tetragonal Ti-Re-Pt compound Ti3RePt2 (space group P4/mmm) by HISS → density of states within about 0.2 eV of the Fermi level 0.580 states/eV per atom
hexagonal hafnium vanadium nitride (HfV2N3) (space group P-6m2) by BEEF-vdW → density of states within about 0.4 eV of the Fermi level 0.444 states/eV per atom
tetragonal sodium aluminum selenide (NaAlSe2) (space group I-42d) by DD-r²SCANH → computed band gap 4.6 eV
trigonal C2SiZr (space group P3m1), +2.4% (0001) biaxial strain by GW (G0W0 from r²SCAN) → computed band gap 1.5 eV
cubic manganese aluminum (space group Pm-3m), biaxially strained by +1.6% in the (110) plane, cell otherwise fixed by MACE-MPA-0 (machine-learned potential) (remark: without LO-TO splitting) → highest zone-center phonon frequency 262 cm⁻¹
PbSi5C2 (space group Amm2) by DFT-HSE06 → lowest optical phonon at the zone centre (negative if imaginary) 74.69 cm⁻¹
BaCd2C3N6 (space group C2/m) by DFT (LDA) (remark: doubtful: it includes the strain energy of another functional's geometry) → energy of mixing from CdCN2 and BaCN2 in the R-3m structure 8.307 meV/atom
InAl3SbAs3 (space group P3m1), on the lattice of GaAl3SbAs3 by PET-OMAD-S (machine-learned potential) (remark: without LO-TO splitting) → highest zone-center phonon frequency 376 cm⁻¹
rhombohedral La-Mg-Ga compound La4Mg3Ga (space group R-3m) by PET-OMAD-S (machine-learned potential) → lowest optical phonon at the zone centre (negative if imaginary) 49.80 cm⁻¹
W (space group Im-3m), +0.5% uniaxial strain along [111] by TM → density of states within about 0.2 eV of the Fermi level 0.425 states/eV per atom, mean Fermi velocity 8.087 10⁵ m/s, Drude plasma energy (mean over directions) 7.337 eV, Drude plasma energy (in the basal plane) 7.353 eV, Drude plasma energy (along c) 7.305 eV, resistivity times mean free path, ρλ (mean over directions) 8.943 10⁻¹⁶ Ω m² [experiment: W (Im-3m): product of resistivity and mean free path 10.1 10⁻¹⁶ Ω m² (film, by Fuchs' model, Fuchs-Sondheimer fit of resistivity against thickness); unstrained W (Im-3m): plasma energy 6.41 eV (Drude fit by eye to infrared optical constants)]
V4NbC4 (space group I4/m) by DFT-r2SCAN → density of states within about 0.2 eV of the Fermi level 0.666 states/eV per atom
cubic BaCrO6SrTa (space group F-43m), external pressure of 6 GPa by HSE12 (remark: not the ground state) → computed band gap 4.4 eV
trigonal yttrium silver telluride (YAgTe2) (space group P-3m1) by DFT-HSE06 → computed band gap 1.2 eV
Pt3Sn2Pb (space group R32) by PET-OMat-S (machine-learned potential) → volume 22 Å³ per atom
tetragonal AlMg6Si (space group P4/mmm) by DFT-PBEsol (remark: doubtful: the k-mesh, or the interpolation on it, may be too coarse) → density of states within about 0.2 eV of the Fermi level 0.409 states/eV per atom
hexagonal lanthanum platinum phosphide (LaPtP) (space group P-6m2) by DFT-r2SCAN → density of states within about 0.2 eV of the Fermi level 0.370 states/eV per atom, mean Fermi velocity 3.250 10⁵ m/s, Drude plasma energy (mean over directions) 2.545 eV, Drude plasma energy (in the basal plane) 2.719 eV, Drude plasma energy (along c) 2.155 eV, resistivity times mean free path, ρλ (mean over directions) 32.29 10⁻¹⁶ Ω m²
tetragonal AgAlO4Si (space group I-4) by DFT-HSE06 → computed band gap 4.0 eV
orthorhombic titanium vanadium phosphide (TiVP) (space group Pmmn) by HSE03 → computed band gap 0.0 eV
Pd3Zn (space group Pm-3m), +1.5% biaxial strain in the (001) plane by HSE12 (remark: without LO-TO splitting) → highest zone-center phonon frequency 224 cm⁻¹
orthorhombic Ir-Pt compound IrPt3 (space group Cmmm) by DFT-r2SCAN → resistivity at 300 K 13 μΩ cm
rhombohedral ordered ScSe0.5S0.5 (space group R-3m) by HSE12 → density of states within about 0.2 eV of the Fermi level 0.336 states/eV per atom, mean Fermi velocity 5.185 10⁵ m/s
rhombohedral La-Pt-Au compound La2PtAu (space group R-3m) by DFT-r2SCAN → formation energy -1.1 eV per atom
orthorhombic Ba-Sr-Mg-Ca compound Ba6Sr2MgCa3 (space group Imm2), uniaxial strain ∥ [100]: -0.75% by PET-MAD-S 1.6 (machine-learned potential) → volume 52 Å³ per atom
MgZnS2 (space group Pmc21) by LAK (remark: doubtful: it includes the strain energy of another functional's geometry) → energy relative to the R3m structure -3.37 meV/atom